Calculated properties

formula, space group, case, theory, cell volume per atom [A^3/atom], experimental value
Zr₃Se₂SH₃Cl₃, "Cm, no. 8", -, r²SCAN+D3(BJ), 17.6, -
lithium oxide (Li₂O), "P4₂/mnm, no. 136", -3.6% biaxial strain in the (110) plane, r2SCAN, 8.8, unstrained Li2O (Fm-3m): volume = 8.18 Å³/atom (diffraction)
BTeF, "R3m, no. 160", -, LDA, 18.7, -
Al₃In₅P₈, "Cm, no. 8", -, r2SCAN, 23.6, -
TlMgAlI2Br4, C2, -, PET-OMAD-S+D3(BJ) (machine-learned potential), 31.0, -
Al₉Nb₂Ti, "Fmmm, no. 69", -, optPBE-vdW, 16.1, -
gallium(III) telluride (Ga₂Te₃), "P2₁/m, no. 11", -, r2SCAN, 31.9, -
Co₃FeMnSc, "R3m, no. 160", -, r2SCAN, 13.2, -
GaCuRhCa₂, "Imm2, no. 44", -, r2SCAN, 20.5, -
TiRuGa, P-62m, -, r²SCAN+SOC, 14.7, -
AlGaNP, "P3m1, no. 156", at 3 GPa, r2SCAN, 15.1, -
Ag₄SrBa₃S₆, "Cm, no. 8", -, OFR2, 24.3, -
Ga₄Mn, "Im3̄m, no. 229", at 8 GPa, PBEsol, 15.7, -
Mg₃BeO₄, "I4̄2m, no. 121", -, MS-PBEl, 10.7, -
InCuIrZr, "F4̄3m, no. 216", -, HSE03, 17.0, -
InPtMg, "F4̄3m, no. 216", -, PET-OMat-S (machine-learned potential), 21.7, -
BiGaO2S, P4mm, -, PBEsol, 16.0, -
magnesium silver antimonide (MgAgSb), "P6₃mc, no. 186", -, PBEsol, 22.2, MgAgSb (I-4c2): volume = 22.27 Å³/atom (diffraction)
Sr2IrPtN2, Pmmm, -, r²SCAN+rVV10, 18.6, -
Sn₂CdPbTeSe₃, "Pmmm, no. 47", -, PET-MAD-S 1.6 (machine-learned potential), 28.0, -
CdNaCs₂F₆, "Fm3̄m, no. 225", -, HISS, 18.0, -
RhAgS₂, "R3̄m, no. 166", -, HSE06, 19.3, -
Pd₇Co, "Fm3̄m, no. 225", -, TM, 14.3, -
Ga₂Ru₂LaC, "P4/mmm, no. 123", -, PBEsol, 15.7, -